First-principles data

Calculations on the (110) surface of Mg4B6O13 (space group I-43m) with r²SCAN yield a valence band maximum below the vacuum level of 7.43 eV. Calculations on CsKTi4V6O24 (space group No. 148) (temperature: 300) with r2SCAN+U yield a c-axis lattice thermal conductivity at 300 K from the Boltzmann transport equation with r2SCAN+U of 1.32 W/m·K. With r²SCAN, we obtain for Zn2InPN4 (space group Pmn21) a net magnetic moment μ of 0.00 Bohr magnetons per atom. With r2SCAN+rVV10, we obtain for In2Sn (01-14) (space group No. 164) (remark: perhaps lowered by a distortion) a surface formation energy of 0.50 J/m². Calculations on SrZrN2 (space group No. 166) with r²SCAN yield a D_calc of 5.89 g/cm3, an energy relative to competing phases of -85 meV atom⁻¹ and a cohesive energy of 5.83 eV/atom. With GGA-PBEsol, we obtain for BiHfTaMoS6 (space group No. 176) a bulk modulus B of 80 GPa. Calculations on Mg2HgTe3 (space group No. 119) with HSE yield a minimum vertical separation between the two lowest conduction bands near the CBM (HSE06, up to 5 eV) of 1.60 eV and a heavier-carrier mean m* from HSE06 of 0.71 m₀. With HSE, we obtain for Zr7TiNb8O24N8 (space group No. 1) a theoretical electronic band gap of 3.01 eV. With HSE, we obtain for TlBaPbBiAsF5 (space group No. 31) a theoretical direct gap Eg^dir of 0.69 eV. Calculations on Tl2TiO3 (space group No. 62) with r2SCAN+rVV10 yield a volume per atom of 18.6 A^3/atom. Calculations on Li11O6 (space group No. 194) with r²SCAN (remark: the magnetic order is undecided) yield a maximum on-site magnetic moment of 0.43 μ_B, a Js of 0.08 T and an E(lowest non-FM order) − E(FM) of 0.0 meV per magnetic atom. Calculations on As2TeO8 (space group No. 12) with vdW-DF3-opt2 yield a volume per atom of 12.1 A^3/atom. Calculations on CrPt2 (space group No. 71) with r²SCAN yield a net magnetic moment μ of 0.00 Bohr magnetons per atom. Calculations on CaAlAsO4 (space group No. 37) with r²SCAN yield a D_calc of 3.48 g/cm3, an energy relative to competing phases of 43 meV atom⁻¹ and a cohesive energy of 5.47 eV/atom. With r²SCAN, we obtain for BaPbLuTaO6 (space group No. 146) a D_calc of 9.02 g/cm3, an energy relative to competing phases of 12 meV atom⁻¹ and a cohesive energy of 6.46 eV/atom. With r²SCAN, we obtain for InGeS3 (space group No. 162) a high-frequency dielectric constant ε∞ (r2SCAN) of 6.58. Calculations on MgBeSi (331) (space group No. 216) with r²SCAN yield a surface formation energy of 1.17 J/m². With vdW-DF3-opt2, we obtain for Ca3SCl (space group P-3m1) a volume per atom of 29.9 A^3/atom. Calculations on BaB3N3F2 (space group No. 147) with r2SCAN+rVV10 yield a volume per atom of 12.6 A^3/atom. Calculations on MnIn (space group No. 123) with r²SCAN yield a D_calc of 7.71 g/cm3, an energy relative to competing phases of 18 meV atom⁻¹, a cohesive energy of 2.84 eV/atom and a DOS at EF of 0.62 per eV per atom. With HSE, we obtain for MgNi3O7 (space group P-1) a theoretical electronic band gap of 2.73 eV. Calculations on MgHf2ZrN4 (space group No. 139) (spin-orbit: if heavy) with Ziman's formula (on r2SCAN's electron-phonon coupling, with PBEsol's spin-orbit correction) yield a relative increase in electron-phonon resistivity with temperature at 300 K in r²SCAN (spin-orbit correction included, if any) of 0.436 % per K. Calculations on MgCd3Si4P8 (space group No. 9) with HSEsol yield an ε∞ of 8.65, a frequency of the lowest Γ-point optical mode of 62 cm⁻¹ and a maximum phonon frequency ω_max at Γ (with NAC) of 538 cm⁻¹. Calculations on molybdenum diselenide (space group No. 194) with HSE06+D3 yield a HSE06 Raman shift of the most intense line of 264 cm⁻¹, an absolute Raman efficiency of the dominant line above 50 cm⁻¹ at the HSE06 level of 6840.0 10⁻⁹ per cm and steradian, a HSE06-calculated total Raman efficiency S_tot for shifts above 50 cm⁻¹ without LO lines of 8414.0 10⁻⁹ per cm and steradian, a fraction of the total integrated Raman intensity in the strongest peak (HSE06) of 81 % and a highest zone-centre vibrational wavenumber from HSE06, excluding the LO shift of 379 cm⁻¹. Measurements on MoSe2 (2H, P63/mmc) find a highest zone-centre phonon of 353 cm⁻¹ (few layers, film, 2 layers, 300 K, confocal Raman). With r2SCAN+rVV10, we obtain for MgRuAlB6 (space group No. 55) a net magnetic moment μ of 0.00 Bohr magnetons per atom. With a thermal average over PBEsol's bands (fitted to HSE06's, with spin-orbit coupling), we obtain for HgCd2BeTe4 (space group Pmm2) (carriers: holes) a valence-band conductivity effective mass based on HSE06 bands of 0.382 m₀. Calculations on CaRhIn2 (space group No. 63) with r²SCAN yield a formation energy from the elements of -0.63 eV/atom. With GGA-PBEsol, we obtain for KNa8V3O3S9 (space group P21) a D_calc of 2.29 g/cm3 and an energy relative to competing phases of 7 meV atom⁻¹. Calculations on As2Te2Se (space group No. 14) (temperature: 600, bands: hse06, carriers: electrons, doping: 19) with strained cells' stresses (r2SCAN+D4) yield a P-wave modulus (AMSET input) of 34 GPa. With r2SCAN with the gap of HSE06, with independent particles, we obtain for Ca2PdH4 (space group No. 62) a 193 nm k value of the film of 1.07 and an optical constant n of the film at a wavelength of 193 nm of 1.60. Calculations on NH3OF4 (space group No. 1) with r2SCAN+rVV10 yield a bulk modulus B of 16 GPa. With r²SCAN, we obtain for CsHf3SnBi4 (space group No. 191) a D_calc of 8.81 g/cm3, an energy relative to competing phases of 37 meV atom⁻¹, a cohesive energy of 3.89 eV/atom and a DOS at EF of 0.50 per eV per atom.